Calculated properties

crystal & space group & system & observed & method & result \\
\hline
CaPd5 & P6/mmm & - & - & LDA & N(E) within ~0.2 eV of EF 0.823 states/eV per atom \\
AlB2-type ZrB2 & P6/mmm & - & shear modulus = 220 GPa (ceramic, >95% dense), Young's modulus = 503 GPa (297 K), C11 = 568 GPa (hexagonal), C12 = 57 GPa (hexagonal), C13 = 120.5 GPa (single crystal, 300 K) & PBEsol & N(E) within ~0.2 eV of EF 0.102 states/eV per atom; Hill shear modulus 243.0 GPa; polycrystalline Young's modulus (Hill) 551.0 GPa; elastic tensor component C11 586.3 GPa; elastic tensor component C12 57.87 GPa; elastic tensor component C13 129.3 GPa \\
tetragonal TiH2 & - & at 9 GPa & - & LDA & N(E) within ~0.2 eV of EF 0.289 states/eV per atom \\
LaIn3 & Pm-3m, #221 & +4.5% uniaxial strain along [110], other dimensions held & - & LDA & N(E) within ~0.2 eV of EF 0.494 states/eV per atom; average band velocity magnitude at EF 6.102 10⁵ m/s \\
SrRh2 & Fd-3m & - & - & PBE & N(E) within ~0.2 eV of EF 1.145 states/eV per atom \\
NbVB & P3m1, #156 & on the lattice of NbVC & - & SCAN & N(E) within ~0.2 eV of EF 0.610 states/eV per atom; average band velocity magnitude at EF 3.936 10⁵ m/s \\
WNbC & R3m & - & - & PBE & N(E) within ~0.2 eV of EF 0.609 states/eV per atom; average band velocity magnitude at EF 4.843 10⁵ m/s \\
CSi7 & P3m1, #156 & - & - & LDA & N(E) within ~0.2 eV of EF 0.114 states/eV per atom \\
WVGeSi3 & P4mm, #99 & - & - & PBEsol & N(E) within ~0.2 eV of EF 0.315 states/eV per atom; Hill shear modulus 163.4 GPa; polycrystalline Young's modulus (Hill) 383.8 GPa; elastic tensor component C11 332.9 GPa; elastic tensor component C12 147.2 GPa; elastic tensor component C13 92.89 GPa \\
Sr2N & R-3m & - & - & r2SCAN+SOC & N(E) within ~0.2 eV of EF 0.287 states/eV per atom; average band velocity magnitude at EF 5.191 10⁵ m/s \\
TiWRuC & P6_3mc, #186 & - & - & PW91 & N(E) within ~0.2 eV of EF 0.679 states/eV per atom \\
face-centered cubic Ti & - & +1.6% biaxial strain in the (111) plane, other dimensions held & unstrained Ti (P63/mmc): plasma energy = 2.52 eV (Drude fit by eye to infrared optical constants) & LDA & N(E) within ~0.2 eV of EF 1.738 states/eV per atom; average band velocity magnitude at EF 3.436 10⁵ m/s; polarization-averaged intraband plasma energy 5.884 eV; ωp (basal plane) 5.910 eV; Drude ħω_p (c-axis component) 5.832 eV; product of resistivity and electron mean free path, averaged over directions 5.359 10⁻¹⁶ Ω m² \\
Ag & - & +4.5% shear strain between [110] and [001] & unstrained Ag (Fm-3m): plasma energy = 9.1 eV (Drude, interband term separate) & r²SCAN & N(E) within ~0.2 eV of EF 0.255 states/eV per atom; average band velocity magnitude at EF 14.71 10⁵ m/s; polarization-averaged intraband plasma energy 9.328 eV; product of resistivity and electron mean free path, averaged over directions 8.541 10⁻¹⁶ Ω m²; shear component of the stress tensor 1.437 GPa \\
fcc Ca & - & - & - & PBEsol & N(E) within ~0.2 eV of EF 1.245 states/eV per atom; average band velocity magnitude at EF 3.505 10⁵ m/s; polarization-averaged intraband plasma energy 4.099 eV; product of resistivity and electron mean free path, averaged over directions 11.93 10⁻¹⁶ Ω m² \\
rock-salt LaP & - & at 6 GPa & - & WC+SOC & N(E) within ~0.2 eV of EF 0.128 states/eV per atom \\
Cu & - & - & - & LDA (VWN) & N(E) within ~0.2 eV of EF 0.295 states/eV per atom; average band velocity magnitude at EF 11.02 10⁵ m/s \\